Computed values

Experimentally, BeO (wurtzite, P63mc) has a band gap of 10.6 eV. DFT-HSE06 predicts that B1 BeO has a theoretical lowest direct bandgap of 10.82 eV.